Simulation summary

* monoclinic C12H8AuN5O3 (C2), under biaxial strain of -1.5% in the (001) plane: HSE06+D3(BJ) computed smallest direct gap 2.324 eV
* tetragonal Tl2InBr4Cl (I4mm): HSE06 (remark: doubtful: it relaxed to a cell whose proportions differ from the given one's by over 8%) computed smallest direct gap 3.968 eV
* orthorhombic Ga2STe2 (Imm2), under biaxial strain of +1.5% in the (100) plane: DSH computed smallest direct gap 2.683 eV
* trigonal SiGeC2 (P3m1): GFN1-xTB (tight binding) computed smallest direct gap 3.361 eV
* Mg2AlVO6 (R3): DSH computed smallest direct gap 4.751 eV
* urea (CH4N2O) (P-421m), under 6 GPa pressure: GW (G0W0 from HSE06) computed smallest direct gap 8.446 eV; vs measured: CH4N2O (P-421m) at ambient pressure: optical gap 6.18 eV (optical data)
* Sr3HfSnO7 (I4mm), on the lattice of Ca3HfSnO7: GW (G0W0 from r2SCAN) computed smallest direct gap 6.033 eV
* C4H10 (P21/c), -3.6% biaxial strain in the (001) plane: SCAN0 computed smallest direct gap 9.515 eV